Crystal; Space group; Case; Functional; Remark; Result; lab value
Cd₃Mg₃SSe₅; P3m1, No. 156; phosphorus atom occupying a selenium lattice site (site 2 of 5), on 1 of 20 sublattice sites; r2SCAN+D3(BJ)-ATM; -; ΔE_sub 2.27 eV; -
PbSiAsSb; R3m; sheet, 2 layers; LDA; -; cleavage energy 0.13 J m-2; -
cubic double perovskite Sr₂CrReO₆; -; -; GGA-PBE; doubtful; formation energy per atom -2.29 eV per atom; -
AgAu; -; (101) film, about 10 Å thick ({111} on the underlying cubic axes), with Fe for the outermost Ag; GGA-PBE; -; WF 4.77 eV; -
Sn₃GeF₈; C2, No. 5; -; GGA-PBE; -; directionally averaged hole effective mass (harmonic mean) 1.914 mₑ; -
Na₂Cu₄S₃; C2/m, No. 12; -; r²SCAN; -; "cell parameter a 15.96 Å; lattice parameter b 3.798 Å; unit cell dimension c 10.20 Å"; a = 15.63, b = 3.86, c = 10.33 Å (diffraction, on the paper's own axes)
Ni2In3; P-3m1; (0001) surface, 15.8 Å film; GGA-PBEsol; -; computed E_gap 0.00 eV; -
LiCl; P63mc; (10-10) surface, 3.4 Å film; MACE-MPA-0 (machine-learned potential); -; surface energy 0.16 J m-2; -
(112̄0) Si₃GeSn₂ surface; P3m1, No. 156; H-terminated 6.3 Å slab; HSE; -; computed lowest direct bandgap 2.132 eV; -
(112̄0) AuAgI₂ surface; R3m, No. 160; 9.1 Å thick film; revPBE; doubtful: the cells may differ in a second way, such as a distortion that only some of them made, so their differences needn't come from the stated change; electron affinity 3.63 eV; -
B₂PAs; P4̄m2, No. 115; neutral missing boron atom, cell size N_atoms = 32; r²SCAN; -; "mean outward relaxation of the nearest neighbours around the defect 0.015 Å; largest displacement of a host atom 0.095 Å"; -
(112̄0) PbSnSTe surface; R3m, No. 160; 6.6 Å thick film; LDA; -; computed lowest direct bandgap 0.425 eV; -
4H-Ag; P63/mmc; -; GGA-PBE; -; "cell parameter a 2.919 Å; unit cell dimension c 9.669 Å"; a = 2.886, c = 10 Å (diffraction)
TaW₂MoN₄; P3m1, No. 156; neutral antisite molybdenum on the tungsten sublattice (site 1 of 2), cell size N_atoms = 32; GGA-PBE; -; electronic DOS in a window of about ±0.4 eV centered on the Fermi energy 0.358 states/eV per atom; -
Al₂TeSe; R3m, No. 160; two-dimensional crystal, 4 ML; LDA+SOC; doubtful; electron affinity 4.55 eV; -
(010) Hf₂V₂CN₃ surface; C2/m, No. 12; 6.1 Å thick film; r²SCAN; doubtful: it includes the strain energy of another functional's geometry; surface energy 2.79 J m-2; -
CdO; Fm-3m; (001) surface, 11.6 Å film; PW91; doubtful: it includes the strain energy of another functional's geometry; surface energy 0.56 J m-2; CdO (Fm-3m): mean surface energy 0.5 J/m² (rough surface enthalpy from heat of dissolution of powder, heat of solution calorimetry)
hcp Cu; P63/mmc; (0001) surface, 10.3 Å film; GGA-PBEsol; -; WF 4.95 eV; Cu (Fm-3m): work function 4.8 eV (photoelectric)
KTaO3; P4/mmm; neutral K vacancy, under -1% of biaxial strain in the (001) plane, 30-atom cell, from the pure elements; MACE-MPA-0 (machine-learned potential); -; ΔEf 3.40 eV; -
(101̄0) Mg₂SnZn₃S₃Se₃ surface; P31m, No. 157; 18.1 Å thick film; GGA-PBE; -; ionization potential (IP) 4.82 eV; -
WMoSe2S2; P3m1; Br substituting for S (site 2 of 4), 1 in 12; optB86b-vdW; doubtful; "total spin magnetic moment of the cell 0.094 μ_B; largest single-site spin moment (m_max) 0.020 μ_B"; -
YLuZn₁₇; R3m, No. 160; -; PET-OMat-S (machine-learned potential); -; "VRH shear modulus G 43.70 GPa; Hill Young's modulus EH 110.6 GPa; frequency of the highest optical mode at Γ in the computed cell 250.0 cm-1; alloy formation enthalpy from the R3̄m parent compounds Y₂Zn₁₇ and Lu₂Zn₁₇ 0.282 meV atom⁻¹; ν (Hill average) 0.266; polycrystalline longitudinal sound velocity 4.267 km/s"; -
Mo₆PtAl; Pm3̄, No. 200; -; GGA-PBE; -; "cell parameter a 4.991 Å; density 10.66 g/cc; average nearest-neighbor distance 2.534 Å; mean bond length at the Pt site for 12-fold coordination 2.800 Å"; -
AlInGa₂O₆; R3, No. 146; -; PBEsol+D3(BJ); -; me* 0.25 mₑ; -
TiNbC₂; P2/m, No. 10; -; LDA (VWN); -; electronic DOS in a window of about ±0.4 eV centered on the Fermi energy 0.311 states/eV per atom; -
CuO; P63mc; -; GGA-PBE; -; "cell parameter a 3.182 Å; unit cell dimension c 15.84 Å"; -
Zr2SSe3; Cm; -; rev-vdW-DF2; -; formation energy per atom -1.45 eV per atom; -
(112̄0) WAlN₂ surface; P3m1, No. 156; 5.9 Å thick film; GGA-PBEsol; -; electron affinity 3.56 eV; -
(101) Pb₄SiGe surface; P4/mmm, No. 123; 12.4 Å thick film; GGA-PBE; -; electronic DOS in a window of about ±0.2 eV centered on the Fermi energy 0.524 states/eV per atom; -
WS₃; P4/ncc, No. 130; neutral missing tungsten atom, 32-atom simulation cell, W-rich chemical potentials; GGA-PBE; -; ΔEf 3.26 eV; -
GeSi₅N₈; R3̄m, No. 166; -; GGA-PBE; -; "cell parameter a 5.563 Å; unit cell dimension c 13.69 Å"; -
(001) ε-FeSi-type NiSi surface; -; 6.8 Å thick film; vdW-DF-cx; -; WF 4.62 eV; NiSi (Pnma): work function 4.84 eV